Computed values

According to HISS, Hg2Be3SSe4 (R3m) has a calculated Eg^dir of 1.151 eV and a directionally averaged hole effective mass (harmonic mean) of 0.383 mₑ.

At the r2SCANh level, InSc2N3 (Immm) shows a calculated Eg^dir of 2.801 eV.

At the DFT-PBEsol level, CdBa2H6 (Fm-3m) (at the lattice parameters of Ba2MgH6) shows a calculated Eg^dir of 1.505 eV.

According to CAM-B3LYP, TiHf4S6Se4 (P3m1) (uniaxial strain ε = +1% along [1-100]) has a calculated Eg^dir of 3.429 eV.

According to mBEEF, Al2Te5 (Cmc21) has a calculated Eg^dir of 1.548 eV.

According to hybrid DFT (HSE06), GaSc3SeTe5 (Pm) (remark: doubtful) has a calculated Eg^dir of 0.803 eV.

At the LC-ωPBE level, AlZnSbTe (R3m) shows a calculated Eg^dir of 6.380 eV.

At the DFT (LDA) level, TaRbN2 (R-3m) shows a calculated Eg^dir of 1.644 eV. When TaRbN2 (Pbca) is measured, the band gap is 2.5 eV (powder, diffuse reflectance).

At the DFT-PBEsol level, SnGaInSrO6 (R3) (at the lattice parameters of SrAlInSnO6) shows a calculated Eg^dir of 2.016 eV.

According to hybrid DFT (HSE06), Ge2As2Te5 (P-3m1) has a calculated Eg^dir of 0.601 eV.

At the DD-r2SCANH level, tetragonal ZrO2 ((100) plane strained biaxially by +1%) shows a calculated Eg^dir of 6.278 eV. As measured, ZrO2 (tetragonal, P42/nmc) has a smallest direct gap of 5.87 eV (film, nanostructure, 5 nm layers in Al2O3 nanolaminate, Al2O3 absorption subtracted, optical transmission and reflection).

At the DFT (r2SCAN) level, Ga3AgP2Se2 (P-4m2) shows a calculated Eg^dir of 1.030 eV.

According to DFT (LDA), In2SSe2 (Imm2) has a calculated Eg^dir of 0.609 eV.

At the hybrid DFT (HSE06) level, B2NP (P-4m2) shows a calculated Eg^dir of 2.240 eV.

At the DFT (LDA) level, ZnLiCsTe2 (P3m1) shows a calculated Eg^dir of 0.554 eV.

According to hybrid DFT (HSE06), Cu2SrBaS2F2 (P4mm) (shear strain of +1.2% between the [110] and [001] directions) has a calculated Eg^dir of 2.902 eV.

At the DFT (r2SCAN) level, TeSeO6 (R-3) shows a calculated Eg^dir of 1.644 eV.

According to hybrid DFT (HSE06), CdCs2O2 (I4/mmm) (at the lattice parameters of Rb2CdO2) has a calculated Eg^dir of 3.152 eV.

At the hybrid DFT (HSE06) level, h-MgO ((11-20) plane strained biaxially by -0.75%) shows a calculated Eg^dir of 5.099 eV, a strain energy per atom of 0.862 meV/atom and a mean biaxial stress (tension positive) of -1.522 GPa. Experiment gives unstrained MgO (magnesia, Fm-3m) a band gap of 7.8 eV.

According to hybrid DFT (HSE06), Pb2Cd3STe4 (R3m) (at the lattice parameters of Cd3Hg2STe4) has a calculated Eg^dir of 1.359 eV.

At the hybrid DFT (HSE06) level, AlGaB2N4 (Cm) shows a calculated Eg^dir of 4.913 eV.

At the hybrid DFT (HSE06) level, Li2CaSiSe4 (I-4) shows a calculated Eg^dir of 3.674 eV.

According to hybrid DFT (HSE06), Sc2Se3 (Immm) (uniaxial strain ε = +1% along [010]) has a calculated Eg^dir of 2.218 eV. In experiments on unstrained Sc2Se3 (Fddd), the band gap is 2.13 eV.

According to hybrid DFT (HSE06), Sc2SrO4 (Ama2) has a calculated Eg^dir of 5.031 eV.